Task: estimate the PET-MAD-S 1.6 (machine-learned potential) result for Sb substituting for Si (next to 3 Ge and 1 Si) in Ge2Si3 (P-1) (1 in 18).
Answer: substitution energy 0.73 eV

Task: estimate the PBE+D3(BJ) result for a sheet of As2Se3 (C2/m) (2 layers).
Answer: mean electron effective mass 0.13 electron masses

Task: estimate the rev-vdW-DF2 result for 1T-hafnium diselenide (P-3m1, #164).
Answer: hole mass (harmonic mean over directions) 0.368 m_e

Q: What does WC give for Li<sub>3</sub>NaH<sub>4</sub> (Pm-3m, #221) (remark: doubtful: it includes the strain energy of another functional's geometry)?
A: The energy of mixing from LiH and NaH in the Fm-3m structure is 57.47 meV/atom.

Task: estimate the PBE result for SiGeO4 (P21).
Answer: calculated smallest direct gap 4.354 eV

Task: estimate the SevenNet-l3i5+D3(BJ) (machine-learned potential) result for PtSnS<sub>4</sub> (P2/m, #10).
Answer: volume 20.0 Å³ per atom

Task: estimate the PBEsol result for Al<sub>3</sub>Hf<sub>2</sub> (Fdd2, #43).
Answer: density of states within about 0.4 eV of the Fermi level 0.516 states/eV per atom

Q: What does revPBE+D3 give for the (110) surface plane of chalcopyrite copper indium diselenide (I-42d, #122) (6.1 Å film)?
A: The ionization potential is 5.00 eV.
As measured, CuInSe2 (I-42d) has an ionisation energy of 5.65 eV (single crystal, (011) face, photoelectron spectroscopy).

Q: What does PBEsol give for the (100) surface plane of TiHfGe<sub>2</sub>Si<sub>2</sub> (C2, #5) (8.7 Å film)?
A: The density of states within about 0.2 eV of the Fermi level is 0.483 states/eV per atom.

Q: What does PBEsol+D3 give for hexagonal cadmium sulphide?
A: The volume is 24.4 Å³ per atom.
Experimentally, it has a volume of 25.12 Å³/atom (diffraction).

Q: What does PBEsol give for La3Rh3SnSb2 (Amm2)?
A: The density is 9.035 g/cm³, the mean distance to the nearest neighbour is 2.885 Å, the lattice constant a is 4.106 Å, the lattice constant b is 13.00 Å, the lattice constant c is 7.491 Å and the mean distance from Sn to its 12 nearest neighbours is 3.163 Å.

Task: estimate the PBE result for the neutral hydrogen interstitial in SnPbSe<sub>2</sub> (P4/nmm, #129) (32-atom cell).
Answer: largest shift of a host atom 0.315 Å

Q: What does PBE give for Zn<sub>4</sub>BeSe<sub>5</sub> (I-4m2, #119)?
A: The bulk modulus is 61 GPa.

Task: estimate the rev-vdW-DF2 result for TiGeSi (Fdd2, #43).
Answer: density of states within about 0.2 eV of the Fermi level 0.363 states/eV per atom

Q: What does r2SCAN give for a neutral Cu-on-Ni antisite in NiCu2Al3 (P2/m) (24-atom cell)?
A: The density of states within about 0.4 eV of the Fermi level is 0.206 states/eV per atom.

Q: What does PBE give for an ultrathin sheet of manganese phosphorus trisulfide (remark: not the ground state)?
A: The calculated band gap is 0.00 eV.